DFT results

Task: estimate the r²SCAN result for MoSn2 (20-23) (P6222, No. 180).
Answer: surface energy 1.20 J/m2

Task: estimate the r²SCAN result for Sr2Bi2O5 (100) (P21/m, No. 11).
Answer: ionization potential 5.20 eV

Task: estimate the r²SCAN result for Cr3Si (321) (Pm-3n, No. 223).
Answer: surface energy 2.47 J/m2

Q: What does an optimally tuned hybrid (PBE-based, with a spin-orbit correction) give for double perovskite Sr2AlTaO6 (Fm-3m)?
A: The calculated excess of the least direct gap over the band gap, by the optimally tuned hybrid is 0.00 eV.

Task: estimate the the study of doping limits (r2SCAN, against HSE06's band edges) result for half-Heusler LiMgSb.
Answer: n-type doping limit below the conduction-band bottom 0.131 eV and p-type doping limit above the valence-band top 0.12 eV

Task: estimate the HSE06 result for orthorhombic SrPbO3.
Answer: calculated band gap 1.43 eV
Measurements on it find a band gap of 1.76 eV (optical).

Task: estimate the r²SCAN result for Ge15TaTe8Se8 (001) (P1, No. 1) (remark: may be polar).
Answer: surface energy 0.21 J/m2

Task: estimate the HSE06 result for GaAl3P4 (P-43m).
Answer: volume 20.5 Å³/atom